Simulation summary

Q: What does DFT (PBE) give for Pd3Ni3Mn2N2 (P4mm) (+1.6% strain applied along the [001] axis)?
A: The magnetic moment per atom is 1.00 μB per atom.

Q: What does DFT (PBE) give for potassium aluminum molybdate (P-3m1) ((0001) in-plane biaxial strain of +1.2%)?
A: The V/N is 16.9 Å³ per atom.

Task: estimate the PET-MAD-S 1.6 (machine-learned potential) result for LaY (P63/mmc) (at 4 GPa).
Answer: enthalpy difference with respect to the P-6m2 structure 29.17 meV/atom

Task: estimate the CHGNet 0.3.0 (machine-learned potential) result for MgCAg3 (Pm-3m).
Answer: V/N 16.3 Å³ per atom

Task: estimate the DFT (PBEsol) result for Pb2CGe (Pm).
Answer: enthalpy of formation 0.60 eV/atom

Q: What does DFT (PBE) give for wurtzite indium nitride ((0001) in-plane biaxial strain of +1%)?
A: The energy relative to the unstrained structure is 2.079 meV/atom and the mean in-plane stress (negative in compression) is 2.321 GPa.

Task: estimate the r2SCAN meta-GGA result for Na2TiMn3O8 (Cc).
Answer: maximum spin magnetic moment on a single atom 3.780 μ_B

Q: What does PBE+rVV10L give for zinc germanium arsenide (R3m)?
A: The density of states N(E) averaged over approximately EF ± 0.2 eV is 0.170 states/eV per atom, the average Fermi velocity is 4.577 10⁵ m/s and the energy relative to the I-42d phase is 57.81 meV/atom.

Q: What does DFT (PBE) give for Ti4TeSe3 (P-6m2) (remark: without LO-TO splitting)?
A: The top zone-centre optical mode is 255 cm⁻¹.

Q: What does DFT (PBE) give for tetragonal dimanganese antimonide (P4/nmm) (+3% strain along [001], no Poisson relaxation) (remark: doubtful)?
A: The energy relative to the unstrained structure is 4.744 meV/atom.

Q: What does r2SCAN meta-GGA give for V3CN2 (C2/m)?
A: The V/N is 8.7 Å³ per atom.

Task: estimate the DFT-LDA result for fcc cobalt.
Answer: V/N 10.0 Å³ per atom
As measured, Co (Fm-3m) has a volume of 11.17 Å³/atom (diffraction).

Q: What does DFT (PBEsol) give for ZrGeN2 (P4/mmm)?
A: The ΘD (elastic) is 509.5 K.

Task: estimate the PET-MAD-S 1.6 (machine-learned potential) result for Cu3PAs (Pmm2).
Answer: V/N 16.0 Å³ per atom

Task: estimate the MACE-MPA-0 (machine-learned potential) result for LaSc2SbO6 (R32).
Answer: V/N 13.4 Å³ per atom

Q: What does DFT (PBE) give for La2TiCoS6 (Fm-3m) (remark: doubtful: it includes the strain energy of another functional's geometry)?
A: The enthalpy of formation is -1.35 eV/atom.

Task: estimate the PBE+D3(BJ) result for tin tetrachloride (P2/c).
Answer: V/N 27.2 Å³ per atom

Task: estimate the WC result for a two-dimensional (2D) nanosheet of gold(I) bromide (εyy = +6%, other strain components zero, y in-plane and ⊥ shortest lattice vector).
Answer: electron affinity χ 3.12 eV

Task: estimate the GFN1-xTB (tight binding) result for B6N5P (R3) (remark: without LO-TO splitting).
Answer: top zone-centre optical mode 1098 cm⁻¹

Task: estimate the PET-MAD-S 1.6 (machine-learned potential) result for Y2Sc2Al3N7 (R-3m).
Answer: B0 197 GPa

Q: What does DFT-LDA give for Ru5Co (P-6m2)?
A: The magnetic moment per atom is 0.15 μB per atom.

Task: estimate the GW (G0W0@LDA) result for wurtzite aluminum nitride ((0001) in-plane biaxial strain of +3%).
Answer: calculated band gap 5.22 eV
In experiments on unstrained AlN (wurtzite, P63mc), the band gap is 6.2 eV (298 K).

Task: estimate the DFT (PBE) result for Ti3Nb2Al11 (P4mm).
Answer: V/N 16.0 Å³ per atom

Task: estimate the LAK result for SiO2 (C2221) (+3% uniaxial strain along [001]).
Answer: V/N 15.1 Å³ per atom
Measurements on unstrained SiO2 (C2221) find a volume of 15.08 Å³/atom (diffraction).